cubic dicalcium germanide (Fm-3m, No. 225)
functional: DFT-PBEsol
Tm: 1193 K
experiment: Ca2Ge (Pnma): melting point = 1583 K (phase diagram study)

orthorhombic NaCu2Br3 (Cmcm, No. 63)
functional: DFT-PBEsol
effective mass of electrons: 0.31 m_e

ScTaO4 (I41/a), +3.38% shear strain between [110] and [001]
functional: DFT-r2SCAN
calculated smallest direct gap: 4.553 eV

marcasite-type ruthenium diarsenide (Pnnm, No. 58)
functional: DFT-PBEsol
V/N: 16.6 Å³/atom
experiment: volume = 16.61 Å³/atom (diffraction)

orthorhombic lanthanum dititanate (Cmc21, No. 36), -1.5% biaxial strain in the (010) plane, other dimensions held
functional: SevenNet-l3i5+D3(BJ) (machine-learned potential)
elastic strain energy: 7.366 meV atom⁻¹
mean in-plane stress (negative in compression): -6.519 GPa

β-GaAlO3 (C2/m, No. 12), +2.4% biaxial strain in the (010) plane
functional: RPBE
calculated smallest direct gap: 2.812 eV
experiment: GaAlO3 (alloy, R-3c): band gap = 6.45 eV (film, XPS energy-loss onset)

ZrTiSi2 (Pmmm), at 4 GPa
functional: DFT-r2SCAN
maximum distance from Ti to its first-shell neighbors: 2.896 Å
volume change: -3.142 %

rhombohedral KYS2 (R-3m, No. 166), +0.5% uniaxial strain along [11-20]
functional: DFT-PBEsol
directional harmonic mean hole mass ⟨1/mh*⟩⁻¹: 0.540 m_e
elastic strain energy: 0.138 meV atom⁻¹
longitudinal stress in uniaxial tension (+) or compression (−): 0.395 GPa

Bi2In2SeTe5, sheet
functional: GLLB-SC
calculated smallest direct gap: 1.152 eV

tetragonal zinc indate (I4/mmm, No. 139), on the lattice of ZnLa2O4
functional: DFT-r2SCAN
DOS near EF (about ±0.2 eV): 0.101 states/eV per atom

rhombohedral Pb2SSe (R-3m, No. 166)
functional: DFT-r2SCAN
V/N: 27.8 Å³/atom

monoclinic YSc2AlN4 (P2/m, No. 10)
functional: DFT-r2SCAN
remark: doubtful: it includes the strain energy of another functional's geometry
enthalpy of formation: -1.78 eV atom⁻¹

Cs3Bi2 (C2/c)
functional: DFT-PBE
DOS near EF (about ±0.2 eV): 1.235 states/eV per atom

orthorhombic ScNbH2 (Pmmm, No. 47), +2.4% uniaxial strain along [100], other dimensions held
functional: DFT-PBEsol
remark: without LO-TO splitting
maximum zone-center phonon frequency (no LO-TO splitting): 1419 cm⁻¹

hexagonal AlBNP (P-6m2, No. 187), +1.5% biaxial strain in the (0001) plane, other dimensions held
functional: DFT (LDA)
calculated Eg: 0.52 eV

hexagonal Ti3Ir3GeSi2 (P-62m, No. 189)
functional: PET-OMat-S (machine-learned potential)
V/N: 15.0 Å³/atom

C15 ZrMo2
functional: PET-OMat-S (machine-learned potential)
enthalpy of formation: -0.13 eV atom⁻¹
experiment: formation enthalpy = -17.4 kJ/mol (powder, high-temperature direct synthesis calorimetry)

W2Zr2S5Se3 (P3m1)
functional: PBE+D3(BJ)
V/N: 20.3 Å³/atom

rhombohedral MgZnO2 (R3m, No. 160), -1.2% uniaxial strain along [11-20]
functional: rigid-ion Morse (force field)
elastic strain energy: 0.503 meV atom⁻¹
longitudinal stress in uniaxial tension (+) or compression (−): -1.163 GPa

trigonal Mn2Sb2O5 (P-3m1, No. 164), at 3 GPa
functional: optB88-vdW
net spin moment: 1.11 μB/atom

CsCl-type CsBr (Pm-3m)
functional: MS2
V/N: 40.5 Å³/atom

CdZnS2 (P-4m2)
functional: rev-vdW-DF2
calculated smallest direct gap: 1.210 eV

BaSrHfSnO6 (F-43m)
functional: DFT-PBEsol
unit cell dimension a: 8.212 Å
density: 7.413 g/cm^3
average nearest-neighbor distance: 2.222 Å
shortest O–neighbor distance in the first coordination shell: 2.051 Å
maximum distance from O to its first-shell neighbors: 2.055 Å

hexagonal boron nitride (P-6m2, No. 187), +2% biaxial strain in the (0001) plane
functional: GW (G0W0@PBEsol)
calculated smallest direct gap: 5.883 eV
experiment: BN (hexagonal layered, P63/mmc): smallest direct gap = 6.36 eV (film, 300 K, photocurrent excitation spectroscopy)